Computed values

PBE gives rhombohedral Sb (+0.75% uniaxial strain along [0001]) (remark: without LO-TO splitting) a highest Γ-point phonon frequency of 147 cm⁻¹. In the lab, unstrained Sb (R-3m) shows a highest zone-centre phonon of 150.8 cm⁻¹ (single crystal, 290 K, femtosecond pump-probe reflectivity).

CHGNet 0.3.0 (machine-learned potential) gives ZrTiO4 in Pc (-2.4% biaxial strain in the (010) plane) a mean atomic volume of 11.2 Å^3/atom.

PBE gives rutile SnO2 in P42/mnm (-1.6% biaxial strain in the (001) plane) a mean atomic volume of 12.3 Å^3/atom. Experiment gives unstrained SnO2 (P42/mnm) a volume of 11.92 Å³/atom (diffraction).

PET-OMat-S (machine-learned potential) gives Al4P3As in Amm2 a wavenumber of the lowest-lying optical phonon at the Brillouin zone centre (negative if imaginary) of 81.55 cm⁻¹.

SevenNet-0 (machine-learned potential) gives Ni3PtGe2Si2 in Pm (remark: without LO-TO splitting) a highest Γ-point phonon frequency of 371 cm⁻¹.

PBE+D3(BJ) predicts that CaSn2ZnO4 in I4mm (+2% biaxial strain in the (001) plane, other dimensions held) has a mean in-plane normal stress in the tension-positive convention of 2.640 GPa.

r2SCAN predicts that Pt in Fm-3m has an elastic tensor component C44 of 53.77 GPa, a Poisson's ratio (Hill) of 0.415, a polycrystalline longitudinal elastic wave velocity vl of 4.001 km/s, a S-wave velocity of the polycrystalline material of 1.521 km/s and a θD^el of 206.9 K. In the lab, it shows a C44 of 76.5 GPa (single crystal, 300 K), a Poisson's ratio of 0.387 (annealed), a longitudinal speed of sound of 3988 m/s, or 3.988 km/s (polycrystal, 293 K), a transverse speed of sound of 1730 m/s (293 K) and a Debye temperature of 240 K (calorimetric, low-temperature limit).

PBE gives Al2Nb3Ti3C4 in P3m1 (+2% uniaxial strain along [11-20]) an electronic density of states near the Fermi level (within about 0.4 eV) of 0.324 states/eV per atom.

r²SCAN+D3(BJ) predicts that ScB7N8 in P-6m2 has an electronic density of states near the Fermi level (within about 0.4 eV) of 0.088 states/eV per atom.

LDA gives rhombohedral perovskite CsGeBr3 an electron band mass of 0.08 m_0.

r²SCAN+D3(BJ) predicts that In3TeSeS in Cm (at 1.5 GPa) has a lattice parameter along the a axis of 20.19 Å, a unit cell dimension b of 4.026 Å, a unit-cell parameter c of 9.687 Å, a ρ_calc of 5.490 g/cc, a mean nearest-neighbour distance of 2.614 Å and a shortest In nearest-neighbour distance of 2.513 Å.

PBE predicts that BNbO4 in I41/amd (+1.5% shear strain between [110] and [001]) has a theoretical bandgap of 2.61 eV.